crystal & symmetry & case & theory & remark & result & experiment \\
\hline
Ga$_4$Al$_2$N$_5$P & Cm, no. 8 & at 6 GPa & r2SCAN meta-GGA & - & calculated energy band gap 0.50 eV & - \\
Ti$_3$PbO (titanium lead oxide) & Cmcm, no. 63 & - & DFT (PBEsol) & - & average volume per atom 15.1 Å³/atom & - \\
Li$_7$Al intermetallic & P$\bar{1}$, no. 2 & - & r2SCAN meta-GGA & - & elastic Debye temperature θ$_D$ 435.0 K & - \\
Ti$_5$CoZn$_4$ intermetallic & P4/mmm, no. 123 & - & r²SCAN+rVV10 & - & average volume per atom 14.6 Å³/atom & - \\
AgNCO & Cmcm, no. 63 & - & HSE06 hybrid DFT & - & calculated smallest direct gap 3.470 eV & - \\
zinc-blende cadmium(II) selenide & F$\bar{4}$3m, no. 216 & +1.6% biaxial strain in the (110) plane & DFT (PBEsol) & - & electron effective mass m* 0.05 m_0 & CdSe (F-43m): electron mass = 0.119 m_e (film, doped, 10.5 nm, 4.2 K, cyclotron resonance) \\
Ba4Zn6TlInSn8 & I-42m & - & rev-vdW-DF2 & doubtful & density of states within about 0.4 eV of the Fermi energy 0.266 states/eV per atom & - \\
Fe$_5$CoPd$_4$ intermetallic & Cmmm, no. 65 & - & EAM (force field) & - & average volume per atom 13.0 Å³/atom & - \\
Zr$_3$VIn$_2$C$_2$ (zirconium vanadium indium carbide) & P3m1, no. 156 & - & r2SCAN meta-GGA & - & stiffness matrix element C33 241.3 GPa; stiffness matrix element C44 84.49 GPa; polycrystalline Poisson's ratio ν (Hill average) 0.217; isotropic aggregate V$_P$ 5.961 km/s; polycrystalline shear wave velocity 3.584 km/s; elastic Debye temperature θ$_D$ 457.8 K & - \\
MoFe$_2$Pt intermetallic & I$\bar{4}$m2, no. 119 & - & r2SCAN meta-GGA & doubtful & ΔE$_f$ -0.05 eV/atom & - \\
InBP$_2$ & P3m1, no. 156 & +1.5% biaxial strain in the (0001) plane, other dimensions held & r2SCAN meta-GGA & - & density of states within about 0.2 eV of the Fermi energy 0.064 states/eV per atom; elastic strain energy 4.263 meV atom⁻¹; average of the two in-plane principal stresses (tension taken as positive) 2.662 GPa & - \\
MgRuIn intermetallic & Amm2, no. 38 & - & PET-MAD-S 1.6 (machine-learned potential) & - & Voigt–Reuss–Hill shear modulus 56.75 GPa; VRH-averaged elastic modulus E 144.7 GPa; polycrystalline Poisson's ratio ν (Hill average) 0.275; isotropic aggregate V$_P$ 4.845 km/s; polycrystalline shear wave velocity 2.700 km/s; elastic Debye temperature θ$_D$ 347.6 K & - \\
Hf$_3$Ta$_5$N$_8$ (hafnium tantalum nitride) & Amm2, no. 38 & - & MACE-MPA-0 (machine-learned potential) & - & lowest q = 0 optical phonon frequency ν$_{opt}$ (minus sign if imaginary) 90.27 1/cm & - \\
CoPd$_5$ intermetallic & Amm2, no. 38 & - & r2SCAN meta-GGA & - & density of states within about 0.2 eV of the Fermi energy 1.024 states/eV per atom; DOS spin polarization near E$_F$ -61.37 %; max. atomic spin moment m$_s$ 2.358 Bohr magnetons & - \\
LaCuF$_6$ (lanthanum copper fluoride) & R$\bar{3}$m, no. 166 & - & mBJ & - & net magnetic moment μ 0.25 μ_B/atom & - \\
OsRuFe$_2$P$_4$ (osmium ruthenium iron phosphide) & Pm, no. 6 & - & LAK & - & net magnetic moment μ 0.15 μ_B/atom & - \\